| compound | space group | system | method | result | measured |
|---|---|---|---|---|---|
| triclinic Ba₃SrCu₂Se₄ | P-1 | - | r2SCAN | enthalpy of formation -1.9 eV atom⁻¹ | - |
| monoclinic GaSiAsO₅ | P2₁ | - | r2SCAN+rVV10 | magnetic moment 0.0 Bohr magnetons per atom | - |
| half-Heusler LiInSn(310) slab | F-43m | - | r2SCAN+rVV10 | surface formation energy 0.8 J/m² | - |
| LaCmAu2 | Pnma | - | r2SCAN | volume per atom 26 A^3/atom | - |
| Pt | Fm-3m | no spin | r2SCAN+rVV10 | volume per atom 15 A^3/atom | Pt (Fm-3m): volume 15.08 Å³/atom (diffraction) |
| cubic RaSnF₆ | F-43m | - | r2SCAN | magnetic moment 0.0 Bohr magnetons per atom | - |
| triclinic CuCd₄O₅ | P-1 | start: HSE06 | G0W0@HSE06 | HSE06+G0W0 band gap 1.74 eV; smallest direct QP gap between same-spin bands from one-shot GW on HSE06 1.78 eV; exchange splitting of the conduction band minimum from G0W0 on top of HSE06 0.00 eV; exchange splitting of the valence band maximum from G0W0 on top of HSE06 0.00 eV | - |
| rhombohedral HfNbCu₂ | R3m | - | r2SCAN | volume per atom 15 A^3/atom | - |
| monoclinic Ba₂CuZrN₃ | P2₁/c | - | r2SCAN+rVV10 | volume per atom 20 A^3/atom | - |
| tetragonal NbCrCo₂ | P4/mmm | - | r2SCAN | volume per atom 13 A^3/atom | - |
| hexagonal LiBaP | P6₃/mmc | - | HSEsol | magnetic moment 0.0 Bohr magnetons per atom | - |
| monoclinic CuGaGe₂P₄ | Pc | NM calculation | r2SCAN+rVV10 | volume per atom 19 A^3/atom | - |
| BeB2O4 | Pc | - | G0W0@r2SCAN, before the exciton | one-shot GW bandgap before subtracting the exciton binding energy 11.88 eV | - |
| monoclinic CuIn₂Si₂N₅ | C2 | - | r2SCAN | volume per atom 12 A^3/atom | - |
| tetragonal BaTi₂O₄ | P4/mmm | - | r2SCAN+U | magnetic moment 0.0 Bohr magnetons per atom | - |
| orthorhombic SrZr₃CS₅ | Cmc2₁ | - | r2SCAN | crystal density 4.20 g/cm^3; energy above the convex hull of competing phases 146 meV per atom; E_coh 5.80 eV atom⁻¹ | - |
| triclinic Bi₂TaO₅ | P-1 | - | r2SCAN+rVV10 | magnetic moment 0.0 Bohr magnetons per atom | - |
| trigonal Hg₄Po₃Te(10-10) slab | P3₁21 | different surface termination | r2SCAN+rVV10 | surface formation energy 0.4 J/m² | - |
| CaC2 | I4/mmm | - | HSE06 | calculated direct gap Eg^dir 3.76 eV | - |
| monoclinic Y₂CoTi₂N₅ | C2/c | - | r2SCAN | volume per atom 11 A^3/atom | - |
| monoclinic AgHf₂O₃(BO₃) | P2₁/c | - | r2SCAN | volume per atom 11 A^3/atom | - |
| orthorhombic magnesium cyanamide | Pnma | - | r2SCAN+rVV10 | volume per atom 10 A^3/atom | - |
| monoclinic Rb₆As₂TeSe₃S₄ | Cm | - | G0W0@r2SCAN | lowest direct QP gap from one-shot GW starting from r2SCAN 3.46 eV; direct QP gap minus fundamental QP gap (G_0W_0 from r2SCAN) 0.00 eV | - |
| Rh3B7O13Br | F-43c | - | a learned potential, on a structure that the potential relaxed and DFT didn't | volume of the MLFF-optimized structure without DFT optimization 9.11 A^3/atom; E_f (MLIP energy and geometry, not DFT-relaxed) -2.099 eV atom⁻¹; ΔE_MLIP vs. competing phases (MLIP-relaxed, not DFT-relaxed) 54 meV per atom | - |